DFT results

defect chalcopyrite HgIn₂Se₄, +1.5% biaxial strain in the (001) plane, other dimensions held; DFT (PBE) (remark: without LO-TO splitting); maximum zone-center phonon frequency (no LO-TO splitting): 194 1/cm
FeCoNi in P3m1; EAM (force field) (remark: without LO-TO splitting); maximum zone-center phonon frequency (no LO-TO splitting): 266 1/cm
La4Y2O9 in R3; MACE-MPA-0 (machine-learned potential) (remark: without LO-TO splitting); maximum zone-center phonon frequency (no LO-TO splitting): 505 1/cm
RbSnBr₃ in #221; r2SCAN meta-GGA (remark: without LO-TO splitting); maximum zone-center phonon frequency (no LO-TO splitting): 44 1/cm
SnGe₆Pb in #156; GFN1-xTB (tight binding) (remark: without LO-TO splitting); maximum zone-center phonon frequency (no LO-TO splitting): 214 1/cm
marcasite-type FeSe₂; DFT (PBE) (remark: doubtful; without LO-TO splitting); maximum zone-center phonon frequency (no LO-TO splitting): 309 1/cm
SiGe in #194, -1.2% uniaxial strain along [11-20]; Tersoff (force field) (remark: without LO-TO splitting); maximum zone-center phonon frequency (no LO-TO splitting): 504 1/cm; vs expt.: Si0.5Ge0.5 (diamond-type random alloy, Fd-3m): highest zone-centre phonon = 490 cm⁻¹ (film, 300 K, Raman scattering)
MoS₂, isolated sheet; non-SCC DFTB+LJ (tight binding) (remark: without LO-TO splitting); maximum zone-center phonon frequency (no LO-TO splitting): 727 1/cm
KCdSb in P4/nmm, +1% biaxial strain in the (001) plane; DFT (PBEsol) (remark: without LO-TO splitting); maximum zone-center phonon frequency (no LO-TO splitting): 142 1/cm
CdCuO₂ in #26; PET-OMat-S (machine-learned potential) (remark: doubtful: it relaxed to a cell whose proportions differ from the given one's by over 8%; without LO-TO splitting); maximum zone-center phonon frequency (no LO-TO splitting): 460 1/cm
La₅Pb₃Br in #193, on the lattice of La5Pb3Cl; DFT (PBEsol) (remark: without LO-TO splitting); maximum zone-center phonon frequency (no LO-TO splitting): 176 1/cm
CoCl₂, isolated sheet, +2% uniaxial strain in its plane, at right angles to a shortest lattice vector; MACE-MPA-0 (machine-learned potential) (remark: without LO-TO splitting); maximum zone-center phonon frequency (no LO-TO splitting): 216 1/cm
GeSi3 in Pmn21, +1.5% biaxial strain in the (001) plane; r2SCAN meta-GGA (remark: without LO-TO splitting); maximum zone-center phonon frequency (no LO-TO splitting): 491 1/cm; vs expt.: Si0.75Ge0.25 (diamond-type random alloy, Fd-3m): highest zone-centre phonon = 502 cm⁻¹ (film, 300 K, Raman scattering)
tetragonal SiS₂, -1.5% biaxial strain in the (001) plane; PBE+D3(BJ) (remark: without LO-TO splitting); maximum zone-center phonon frequency (no LO-TO splitting): 548 1/cm; vs expt.: unstrained SiS2 (bulk chain structure of edge-sharing tetrahedra, Ibam): highest zone-centre phonon = 630 cm⁻¹ (Raman)
PbSiCl₆ in #149; MACE-MPA-0+D3(BJ) (machine-learned potential) (remark: without LO-TO splitting); maximum zone-center phonon frequency (no LO-TO splitting): 352 1/cm
InAlSb₂ in #115, at 2 GPa; MACE-MPA-0+D3(BJ) (machine-learned potential) (remark: without LO-TO splitting); maximum zone-center phonon frequency (no LO-TO splitting): 311 1/cm
AgNiCu₂Al₄ in #47; PET-OMat-S (machine-learned potential) (remark: without LO-TO splitting); maximum zone-center phonon frequency (no LO-TO splitting): 347 1/cm
RbLaSn₂O₆ in #123; MACE-MPA-0 (machine-learned potential) (remark: without LO-TO splitting); maximum zone-center phonon frequency (no LO-TO splitting): 679 1/cm
CoPt₂Fe in #47; MACE-MPA-0 (machine-learned potential) (remark: without LO-TO splitting); maximum zone-center phonon frequency (no LO-TO splitting): 207 1/cm
AgBSi in #194; MACE-MPA-0 (machine-learned potential) (remark: doubtful: it relaxed to a cell whose proportions differ from the given one's by over 8%; without LO-TO splitting); maximum zone-center phonon frequency (no LO-TO splitting): 700 1/cm
VZn2Al in P4/mmm, -1% biaxial strain in the (100) plane; DFT (PBE) (remark: without LO-TO splitting); maximum zone-center phonon frequency (no LO-TO splitting): 335 1/cm
3R-MoSe₂, +0.75% biaxial strain in the (0001) plane; PBE+D3(BJ) (remark: without LO-TO splitting); maximum zone-center phonon frequency (no LO-TO splitting): 344 1/cm; vs expt.: MoSe2 (monolayer, P63/mmc): highest zone-centre phonon = 355.1 cm⁻¹ (monolayer, 4 K, near-resonant Raman)
B2 CoGa in Pm-3m, -4.5% biaxial strain in the (001) plane, other dimensions held; DFT (PBEsol) (remark: doubtful: differences from other cells or methods may come from unequal k-meshes, smearings or other settings; without LO-TO splitting); maximum zone-center phonon frequency (no LO-TO splitting): 304 1/cm
Ga₂AlP₃ in #119, +1.5% biaxial strain in the (001) plane, other dimensions held; DFT (PBEsol) (remark: without LO-TO splitting); maximum zone-center phonon frequency (no LO-TO splitting): 429 1/cm
NaCl-type ScBi, +1% uniaxial strain along [111]; RPBE (remark: without LO-TO splitting); maximum zone-center phonon frequency (no LO-TO splitting): 174 1/cm
Cu₄ICl₃ in #215, -3% biaxial strain in the (111) plane, other dimensions held; r2SCAN meta-GGA (remark: without LO-TO splitting); maximum zone-center phonon frequency (no LO-TO splitting): 258 1/cm
GeS in R3m, -4.5% biaxial strain in the (0001) plane, other dimensions held; MACE-MPA-0 (machine-learned potential) (remark: without LO-TO splitting); maximum zone-center phonon frequency (no LO-TO splitting): 198 1/cm
Si₅C₃ in #215, +3% biaxial strain in the (001) plane; DFT (PBE) (remark: without LO-TO splitting); maximum zone-center phonon frequency (no LO-TO splitting): 641 1/cm
Zn₂SSe in #115; DFT (PBEsol) (remark: without LO-TO splitting); maximum zone-center phonon frequency (no LO-TO splitting): 285 1/cm
CdZnAsBr in #160; MACE-MPA-0 (machine-learned potential) (remark: without LO-TO splitting); maximum zone-center phonon frequency (no LO-TO splitting): 232 1/cm
Bi₂SbS₃ in #164; DFT (PBEsol) (remark: without LO-TO splitting); maximum zone-center phonon frequency (no LO-TO splitting): 218 1/cm
Cs2GeI6 in Fm-3m; DFT (PBE) (remark: without LO-TO splitting); maximum zone-center phonon frequency (no LO-TO splitting): 154 1/cm